Computed values

We ran r²SCAN on BiSnPt6 (Cmcm, no. 63) and found that its atomic volume is 17.5 Å³/atom.
We ran HSE06 on Tutton salt K2Zn(SeO4)2·6H2O and found that its net spin moment is 0.00 μB per atom.
Measurements on SiC (β, cubic, F-43m) find a formation enthalpy of -65.3 kJ/mol (298 K). When SiC (Cmc21, no. 36) is calculated with r²SCAN, the heat of formation is -0.24 eV per atom.
When LiAl7O2N6 (P2/m) is calculated with r²SCAN, the incompressibility is 166 GPa.
When a MnAs2(100) slab (Pnnm, no. 58) is calculated with r²SCAN, the specific surface energy is 1.09 J m-2.
We ran r²SCAN on Hf2N2Te (P42/mmc, no. 131) and found that its theoretical density is 8.89 g cm⁻³, its E_hull (compound itself excluded from the hull) is 30 meV atom⁻¹ and its atomization energy per atom is 6.54 eV per atom.
Experimentally, Ta2O5 (Amm2) has a band gap of 4.0 eV (powder, diffuse reflectance). Experimentally, Ta2O5 (phase not stated) has a band gap of 4.0 eV. We ran HSE06 on Ta2O5 (C2/m) and found that its computed minimum vertical gap between the valence and conduction bands is 4.62 eV and its computed Eg^SOC is 3.79 eV.
When Hf15N16 (Im-3m, no. 229) is calculated with r2SCAN+rVV10, the net spin moment is 0.00 μB per atom.